Simulation summary

Compound & Symmetry & System & Functional & Remark & Result & experimental value \\
\hline
vacancy-ordered double perovskite Cl$_6$HfK$_2$ & - & - & GGA-PBE & - & lowest ω$_{opt}$(Γ) (< 0 if imaginary) -42.03 1/cm & - \\
GePb$_2$Si$_5$ & Cm & - & MACE-MPA-0 (machine-learned potential) & - & lowest ω$_{opt}$(Γ) (< 0 if imaginary) 43.33 1/cm & - \\
AgBr$_4$Sc & P2/m & - & PET-OMat-S+D3(BJ) (machine-learned potential) & - & lowest ω$_{opt}$(Γ) (< 0 if imaginary) 38.60 1/cm & - \\
Nb$_4$Ta & Fmmm & - & PET-OMat-S (machine-learned potential) & - & lowest ω$_{opt}$(Γ) (< 0 if imaginary) 30.30 1/cm & - \\
In$_2$O$_6$SiZn & P4/mmm & - & SevenNet-0 (machine-learned potential) & - & lowest ω$_{opt}$(Γ) (< 0 if imaginary) -263.8 1/cm & - \\
rock-salt TaC & Fm-3m & -0.8% biaxial strain in the (001) plane & PET-OMAD-S (machine-learned potential) & - & lowest ω$_{opt}$(Γ) (< 0 if imaginary) 549.5 1/cm & - \\
antifluorite K2O & Fm-3m & +1.6% uniaxial strain along [111] & PET-OMAD-S (machine-learned potential) & - & lowest ω$_{opt}$(Γ) (< 0 if imaginary) 152.4 1/cm & - \\
HfO$_8$Sn$_3$ & C2/m & - & SevenNet-l3i5 (machine-learned potential) & - & lowest ω$_{opt}$(Γ) (< 0 if imaginary) 99.28 1/cm & - \\
Ca$_2$CdS$_4$Zn & P4/mmm & - & SevenNet-l3i5 (machine-learned potential) & - & lowest ω$_{opt}$(Γ) (< 0 if imaginary) -137.9 1/cm & - \\
Nb$_5$S$_4$ & I4/m & - & GFN1-xTB (tight binding) & - & lowest ω$_{opt}$(Γ) (< 0 if imaginary) 65.43 1/cm & - \\
Fe$_6$NbSi$_6$ & P6/mmm & - & SevenNet-0 (machine-learned potential) & - & lowest ω$_{opt}$(Γ) (< 0 if imaginary) 56.83 1/cm & - \\
GePb$_3$ & P$\bar{4}$m2 & - & PET-MAD-S 1.6 (machine-learned potential) & - & lowest ω$_{opt}$(Γ) (< 0 if imaginary) 25.02 1/cm & - \\
Cs2PtH3F3 & Fmm2 & - & GGA-PBEsol & - & lowest ω$_{opt}$(Γ) (< 0 if imaginary) 50.96 1/cm; ε$_∞$ (isotropic average) 2.630; mean long-wavelength refractive index 1.622 & - \\
HfZrN2 & P4/mmm & +0.8% biaxial strain in the (001) plane & GGA-PBEsol & - & lowest ω$_{opt}$(Γ) (< 0 if imaginary) 175.1 1/cm & - \\
O$_5$Pb$_2$Te & C2/m & - & SevenNet-l3i5 (machine-learned potential) & - & lowest ω$_{opt}$(Γ) (< 0 if imaginary) -40.40 1/cm & - \\
CoNiRuSi$_6$ & Imm2 & - & PET-OMat-S (machine-learned potential) & - & lowest ω$_{opt}$(Γ) (< 0 if imaginary) 115.7 1/cm & - \\
MgSeTeZn & R3m & - & GGA-PBEsol & - & lowest ω$_{opt}$(Γ) (< 0 if imaginary) 37.28 1/cm & - \\
MoN$_3$W$_2$ & Amm2 & - & MACE-MPA-0 (machine-learned potential) & - & lowest ω$_{opt}$(Γ) (< 0 if imaginary) 114.3 1/cm & - \\
MgO$_3$Zn$_2$ & Imm2 & +1% (001) biaxial strain & GGA-PBE & - & lowest ω$_{opt}$(Γ) (< 0 if imaginary) 117.1 1/cm; ε$_∞$ (isotropic average) 4.136; mean long-wavelength refractive index 2.034 & - \\
MgN$_2$Sn & P3m1 & -1% (0001) biaxial strain & MACE-MPA-0+D3(BJ) (machine-learned potential) & - & lowest ω$_{opt}$(Γ) (< 0 if imaginary) 114.1 1/cm & - \\
ClZr & - & freestanding sheet & DFT-LDA & - & lowest ω$_{opt}$(Γ) (< 0 if imaginary) 78.83 1/cm & - \\
Co$_2$Mo & Fd$\bar{3}$m & - & MACE-MPA-0 (machine-learned potential) & - & lowest ω$_{opt}$(Γ) (< 0 if imaginary) 21.75 1/cm & - \\
As$_4$Ge$_3$ & P31c & - & GGA-PBEsol & - & lowest ω$_{opt}$(Γ) (< 0 if imaginary) -53.58 1/cm & - \\
AsB & P6$_3$/mmc & uniaxial ε_[11$\bar{2}$0] = +4.5%, ε$_⊥$ = 0 & GFN1-xTB (tight binding) & - & lowest ω$_{opt}$(Γ) (< 0 if imaginary) -171.0 1/cm & - \\
IPW & - & freestanding sheet & PET-OMat-S (machine-learned potential) & - & lowest ω$_{opt}$(Γ) (< 0 if imaginary) 116.0 1/cm & - \\
rutile ZnF2 & P42/mnm & +0.75% shear strain between [001] and [100] & GGA-PBE & - & lowest ω$_{opt}$(Γ) (< 0 if imaginary) 71.32 1/cm; ε$_∞$ (isotropic average) 2.567; mean long-wavelength refractive index 1.602 & unstrained ZnF2 (rutile, P42/mnm): refractive index 1.497 (single crystal) \\
LiFeO2 & R3m & - & MACE-MPA-0 (machine-learned potential) & not the ground state & lowest ω$_{opt}$(Γ) (< 0 if imaginary) 144.4 1/cm & - \\
Mg2Hg2SeTe3 & Pmm2 & - & SevenNet-0 (machine-learned potential) & - & lowest ω$_{opt}$(Γ) (< 0 if imaginary) 24.81 1/cm & - \\
Lu$_3$NbO$_7$ & Cmmm & - & MACE-MPA-0+D3(BJ) (machine-learned potential) & - & lowest ω$_{opt}$(Γ) (< 0 if imaginary) -190.1 1/cm & - \\
AlGeTa$_2$ & Immm & - & PET-OMAD-S (machine-learned potential) & - & lowest ω$_{opt}$(Γ) (< 0 if imaginary) -74.62 1/cm & - \\
Cd$_3$MgO$_6$Zn$_2$ & Cm & - & SevenNet-l3i5 (machine-learned potential) & - & lowest ω$_{opt}$(Γ) (< 0 if imaginary) 44.05 1/cm & - \\
BaC$_2$MgO$_6$ & R$\bar{3}$m & (10$\bar{1}$0) in-plane biaxial strain of +2.25%, no out-of-plane cell relaxation & GGA-PBE & - & lowest ω$_{opt}$(Γ) (< 0 if imaginary) -94.15 1/cm; ε$_∞$ (isotropic average) 2.733; mean long-wavelength refractive index 1.653 & unstrained BaC2MgO6 (R-3m): refractive index 1.694 (at 589 nm, in the basal plane, 298 K, immersion) \\